First-principles data

* Mg2PtAg [Fm-3m], compare: mixture: RPBE V0 (RPBE) 17.64 Å³/atom, RPBE formation energy -0.558 eV atom⁻¹
* Zr7NbW [R3], (22-43) surface: r2SCAN meta-GGA E_surf 1.8 J m-2
* 2H-tantalum ditelluride: r2SCAN+D4 cell volume per atom 28 Å³/atom [measured: TaTe2 (C2/m): volume = 26.32 Å³/atom (diffraction)]
* BaSrMgWN4 [P21/m]: r2SCAN meta-GGA formation energy per atom -1.1 eV atom⁻¹
* WRuB4 [Pmma]: r2SCAN meta-GGA cell volume per atom 9 Å³/atom
* copper(I) sulfate [Fddd], element: O, hole: whole: r2SCAN, with a whole hole first inflection point of the O K-edge with a full core hole 534.1 eV, photon energy of the first O K-edge NEXAFS peak (FCH) 536.9 eV, O K-edge XANES first-peak cross section (full core hole) 1.898 Mb, energy of the strongest O K-edge peak (full core hole) 536.9 eV
* hafnium molybdate [Pmn21]: r2SCAN+rVV10 formation energy per atom -2.5 eV atom⁻¹
* LaZnGa2AlP4O [P63mc], temperature: 300: Boltzmann equation in the hybrid HSE06 average lattice thermal conductivity at room temperature (HSE06) 13.3 W/(m·K), lattice contribution to the thermal conductivity at room temperature, minimized over direction (Boltzmann equation, HSE06 hybrid functional) 8.65 W/(m·K), κL,max/κL,min at room temperature (HSE06, BTE) 1.81, average phonon broadening relative to mode frequency at room temperature from the BTE with the HSE06 hybrid functional 1.06 %, fractional contribution of the wave-like channel to κph at room temperature (BTE, HSE06 force constants) 0.78 %
* Li3NbO4 [I-42m]: r2SCAN+U magnetic moment per atom 0.0 μB per atom
* Fr2Rb2Se [R-3m]: DFT (PBEsol) magnetic moment per atom 0.0 μB per atom
* TiMoRe2 [I4/mmm]: r2SCAN meta-GGA width of the spectral range with hyperbolic behavior 0.00 eV, C*ab 2, L* value 80, redness (a*) 1, b* 2, smallest principal value of ħω_p 4.54 eV
* strontium aluminate [C2], (100) facet: r2SCAN meta-GGA E_surf 1.5 J m-2
* ZnGaGeN3 [P21], temperature: 300: r2SCAN meta-GGA largest principal value of the r2SCAN BTE lattice thermal conductivity tensor at room temperature 81.03 W/(m·K), lattice contribution to the thermal conductivity at room temperature (directional average, single isotope per element, r2SCAN + BTE) 82.16 W/(m·K), Λ at κ_cum/κL = 0.5 (r2SCAN phonon BTE, 300 K) 544.1 nm, lattice thermal conductivity along the a axis at room temperature from the Boltzmann transport equation with r2SCAN 73.76 W/(m·K), κL along b at room temperature (r2SCAN, phonon BTE) 81.03 W/(m·K), c-axis lattice thermal conductivity at room temperature from the Boltzmann transport equation with r2SCAN 73.29 W/(m·K)
* Pt3AuInBi2Te [P3m1]: DFT (PBEsol) formation energy per atom -0.3 eV atom⁻¹
* Sc2AsSe [R-3m]: r2SCAN+rVV10 magnetic moment per atom 0.0 μB per atom
* Sr3SnS4 [Pmm2]: r2SCAN+rVV10 magnetic moment per atom 0.0 μB per atom
* CaRhIn4 [Pmma]: r2SCAN meta-GGA ρph(300 K) along the most conductive axis 12.39 micro-ohm cm
* MgSi2P2Cl2 [R3m]: r2SCAN+rVV10 calculated density 2.37 g/cm3, ΔE vs. competing phases 9 meV per atom, cohesive energy 4.07 eV atom⁻¹
* tantalum hemicarbide [Pnnm]: r2SCAN meta-GGA width of the spectral range with hyperbolic behavior 0.00 eV, C*ab 2, L* value 75, redness (a*) 2, b* 1, smallest principal value of ħω_p 3.22 eV
* Ga6GeAs4Se5 [Imm2]: r2SCAN meta-GGA formation energy per atom -0.5 eV atom⁻¹
* CuAu-ordered GaAlN2 [P-4m2], temperature: 300, grain: 20, mass of: Al, mass: 69.7: Boltzmann equation in r2SCAN, with Al's mass set to 69.7 average lattice thermal conductivity at room temperature (BTE, r2SCAN) with the atomic mass of one element changed 225.97 W/(m·K), largest principal value of the r2SCAN BTE lattice thermal conductivity tensor at room temperature with the mass of one element artificially altered 231.08 W/(m·K), lowest directional κL at room temperature (r2SCAN, phonon BTE, mass of one element altered) 215.75 W/(m·K), ratio of κph along the most conductive direction to that along the least conductive at room temperature with one element assigned a different mass (Boltzmann transport, r²SCAN meta-GGA) 1.07, isotopically pure average lattice thermal conductivity at room temperature (r2SCAN, BTE, one element's mass changed) 284.84 W/(m·K), average phonon linewidth-to-frequency ratio at room temperature from the r2SCAN Boltzmann transport equation with the mass of one element modified 0.18 %
* PbSn2As2 [R-3m]: r2SCAN meta-GGA transport spin polarisation Pt (negative for minority spin) 0.00 %, min. plasma freq. over all directions 4.04 eV, max. eigenvalue of the ωp tensor 5.02 eV, resistivity–mean free path product 24.0 10⁻¹⁶ Ω m², best-axis ρλ product 19.5 10⁻¹⁶ Ω m², ρ × λ (worst-case axis) 27.2 10⁻¹⁶ Ω m²
* CaF2-type platinum dialuminide, (211) facet: r2SCAN meta-GGA WF 4.2 eV
* La2Al2TeSe5 [Amm2]: r2SCAN+D4 magnetic moment per atom 0.0 μB per atom
* MgP3Te [P21]: r2SCAN+rVV10 cell volume per atom 26 Å³/atom
* Mn2Ru6N [P-3m1]: r2SCAN meta-GGA calculated density 10.85 g/cm3, cohesive energy 5.58 eV atom⁻¹, density of states at the Fermi energy 0.685 per eV per atom
* Rh3Bi2 [R-3m]: r2SCAN meta-GGA magnetic moment per atom 0.0 μB per atom
* Ti3VSi4 [Pm]: r2SCAN meta-GGA magnetic moment per atom 0.0 μB per atom
* rock-salt CaTe [Fm-3m]: r2SCAN meta-GGA magnetic moment per atom 0.0 μB per atom
* PbSn2O6 [P21/c]: r2SCAN meta-GGA theoretical band-gap energy 0.8 eV
* BaLa2Th(BO3)4 [P-1]: r2SCAN meta-GGA calculated density 5.72 g/cm3, ΔE vs. competing phases 24 meV per atom, cohesive energy 7.03 eV atom⁻¹
* Cu4Al4Si7P12Se4 [P1]: HSE06 hybrid DFT theoretical band-gap energy 2.0 eV